Computed values

* trigonal InGa3TeSe3 (P3m1), +1% biaxial strain in the (0001) plane: MACE-MPA-0+D3(BJ) (machine-learned potential) volume 27 Å³/atom
* Cd5SSe4 (Immm): GGA-PBEsol density of states within about 0.2 eV of the Fermi level 0.295 states/eV per atom
* monoclinic Pb2SiSe4 (P2_1/c), -1.5% biaxial strain in the (001) plane: HSE06@PBE calculated smallest direct gap 1.852 eV
* orthorhombic Ba2CdHgO4 (Pmn2_1): MACE-MPA-0 (machine-learned potential) formation energy -1.7 eV/atom
* monoclinic LiAgGa2 (P2/m): r²SCAN density 6.596 g/cm³, mean distance to the nearest neighbour 2.743 Å, lattice constant a 4.947 Å, lattice constant b 5.562 Å, lattice constant c 7.158 Å, β of the conventional cell 102.8 °
* omega-titanium: r²SCAN longitudinal speed of sound in a polycrystal 6.698 km/s, transverse speed of sound in a polycrystal 3.833 km/s, elastic Debye temperature 493.1 K; vs expt.: Ti (P63/mmc): longitudinal speed of sound 6.1 km/s (298 K), transverse speed of sound 3.12 km/s (at room temperature); Ti (α, A3, P63/mmc): Debye temperature 415 K
* ZrTiTa2Ir4Si4 (Pm), -1% biaxial strain in the (001) plane: r2SCAN+rVV10 density of states within about 0.4 eV of the Fermi level 0.466 states/eV per atom
* monoclinic TiW3 (P2/m): SevenNet-0 (machine-learned potential) volume 16 Å³/atom
* orthorhombic TiVSi4 (Amm2), +3.6% biaxial strain in the (001) plane: GGA-PBEsol lattice constant a 3.680 Å, lattice constant b 3.579 Å, lattice constant c 12.70 Å, density 4.192 g/cm³, mean distance to the nearest neighbour 2.530 Å, shortest distance from Ti to its first shell of neighbours 2.621 Å
* hexagonal NbMoS4 (P-6m2), -1% uniaxial strain along [11-20]: PBE+D3(BJ) volume 18 Å³/atom
* monoclinic HfSnO4 (P2_1/c): MACE-MPA-0 (machine-learned potential) volume 13 Å³/atom
* rock-salt lead selenide (Fm-3m): GGA-PBEsol formation energy -0.5 eV/atom; vs expt.: formation enthalpy -102.9 kJ/mol (298 K)
* NiAs-type iron selenide, -1.5% biaxial strain in the (0001) plane: GGA-PBE density of states within about 0.2 eV of the Fermi level 1.137 states/eV per atom, mean Fermi velocity 2.841 10⁵ m/s, spin polarisation near the Fermi level -44.31 %, largest spin moment on one atom 2.200 μB, energy relative to the unstrained cell 3.837 meV/atom, mean in-plane stress, positive in tension -2.442 GPa
* CuCoS2 (R-3m): MACE-MPA-0 (machine-learned potential) volume 16 Å³/atom
* hexagonal CdTe (cadmium telluride) (P6_3mc): PET-OMat-S (machine-learned potential) volume 36 Å³/atom; vs expt.: CdTe (F-43m): volume 34.01 Å³/atom (diffraction)
* ZnMnTe2 (Pmmm), +0.75% biaxial strain in the (010) plane: GGA-PBEsol net magnetic moment 0.0 μB/atom
* monoclinic GaAl2B3N6 (Cm), -1.5% uniaxial strain along [100]: HSE06@PBE calculated smallest direct gap 5.795 eV
* rhombohedral Ge9Si (R3m), -1.2% biaxial strain in the (0001) plane: GFN1-xTB (tight binding) volume 24 Å³/atom
* PbZrO3 (Pnma): PET-OMat-S+D3(BJ) (machine-learned potential) volume 14 Å³/atom; vs expt.: PbZrO3 (Pbam): volume 14.27 Å³/atom (100 K, diffraction)
* Cs2AuYI6 (P4/mmm): GGA-PBE (remark: doubtful) density of states within about 0.2 eV of the Fermi level 0.070 states/eV per atom
* tetragonal SrInSi2 (P4/mmm), at 0.5 GPa: MS2 density of states within about 0.2 eV of the Fermi level 0.428 states/eV per atom
* rhombohedral ZrTiC (R3m): GGA-PBE formation energy -0.7 eV/atom
* W2Se3Te (P-3m1): vdW-DF-C09 hole mass (harmonic mean over directions) 1.339 m_e
* TiNi2Al (Fm-3m): MACE-MPA-0 (machine-learned potential) shear modulus (Hill average) 54.81 GPa, Young's modulus (Hill average) 147.2 GPa, elastic constant C11 189.3 GPa, elastic constant C12 139.6 GPa, elastic constant C44 92.39 GPa, Poisson's ratio (Hill average) 0.343; vs expt.: TiNi2Al (phase not stated): Young's modulus 262.3 GPa (reaction phase in brazed joint, nanoindentation)